DFT results

- titanium zinc oxide (Ti<sub>4</sub>Zn<sub>2</sub>O) (C2/m), (100) facet: r²SCAN work function φ 4.19 eV
- TiPd2Cu (I4/mmm), (111) surface: r²SCAN work function φ 4.20 eV
- TiMoTc (Cmcm), (101) surface: r2SCAN+rVV10 work function φ 4.09 eV
- intermetallic NbMn<sub>2</sub> (P6<sub>3</sub>/mmc), (10-12) facet: r²SCAN work function φ 3.91 eV
- Cr3Si-type Nb<sub>3</sub>Rh, (321) facet: r2SCAN+rVV10 work function φ 3.97 eV
- magnesium platinum germanide (Mg<sub>2</sub>PtGe<sub>2</sub>) (C2/m), (001) facet: r²SCAN work function φ 4.37 eV
- intermetallic HfTi<sub>2</sub> (P6/mmm), (21-31) facet: r²SCAN work function φ 3.43 eV
- TaNiB2 (Pnma), (210) surface, no spin: r2SCAN+rVV10 work function φ 4.76 eV
- tungsten nickel silicide (WNiSi) (Pnma), (112) facet, spin-paired calculation: r²SCAN work function φ 4.86 eV
- SrMg2Rh (Cmcm), (010) surface: r²SCAN work function φ 2.31 eV
- hafnium nitride (Hf<sub>2</sub>N) (P4<sub>2</sub>/mnm), (111) facet: r2SCAN+rVV10 work function φ 4.14 eV
- zirconium gallium carbide (Zr<sub>3</sub>GaC) (Cmcm), (130) facet: GGA-PBEsol work function φ 3.86 eV
- intermetallic Ti<sub>2</sub>Ag (I4/mmm), (001) facet: r²SCAN work function φ 4.07 eV
- Ti<sub>8</sub>C<sub>3</sub>N<sub>2</sub> (R-3m), (0001) facet: r²SCAN work function φ 4.68 eV
- yttrium tantalum nitride (Y<sub>3</sub>TaN<sub>4</sub>) (Cmmm), (201) facet: GGA-PBEsol work function φ 1.90 eV
- ErNiGeSi<sub>2</sub> (Cmmm), (101) facet, spin-paired calculation: r²SCAN work function φ 4.05 eV
- intermetallic HoPdSn (Pnma), (201) facet: r²SCAN work function φ 3.69 eV
- Zr5CuBi3 (P63/mcm), (21-30) surface: r2SCAN+rVV10 work function φ 3.99 eV
- intermetallic SrAl<sub>4</sub> (I4/mmm), (110) facet: r2SCAN+rVV10 work function φ 3.76 eV; vs experimental value: SrAl4 (body-centred tetragonal, I4/mmm): work function = 3.05 eV (film, (001) face, UPS secondary electron cutoff)
- L10 MnAl, (100) facet: r²SCAN work function φ 4.11 eV
- praseodymium cobalt carbide (Pr<sub>3</sub>CoC<sub>4</sub>) (C2/m), (510) facet, spin-paired calculation: r²SCAN work function φ 2.68 eV
- magnesium niobium oxide (Mg<sub>3</sub>Nb<sub>6</sub>O<sub>11</sub>) (P-3m1), (0001) facet: r²SCAN work function φ 3.20 eV
- intermetallic MoNi<sub>4</sub> (I4/m), (121) facet, spin-paired calculation: r²SCAN work function φ 5.04 eV
- intermetallic Mg<sub>2</sub>AgIn (P4/mmm), (110) facet: r²SCAN work function φ 3.93 eV
- Y2NiIr3 (R-3m), (10-17) surface, no spin: r²SCAN work function φ 3.41 eV
- intermetallic Nb<sub>2</sub>Mn<sub>3</sub>Al (P6<sub>3</sub>/mmc), (11-22) facet: r²SCAN work function φ 4.07 eV
- intermetallic Ni<sub>2</sub>Ir (Immm), (013) facet: r²SCAN work function φ 5.13 eV
- intermetallic Fe<sub>5</sub>Pd (Cmmm), (131) facet: r²SCAN work function φ 4.65 eV
- thorium molybdenum silicide (ThMoSi<sub>2</sub>) (Pnma), (011) facet: r2SCAN+rVV10 work function φ 3.19 eV
- intermetallic Mg<sub>3</sub>RhIn (Cmcm), (100) facet: r²SCAN work function φ 3.95 eV
- intermetallic HoY<sub>3</sub> (P6<sub>3</sub>/mmc), (10-10) facet: r²SCAN work function φ 3.27 eV
- ZrNb3C4 (Cmmm), (021) surface: r²SCAN work function φ 3.44 eV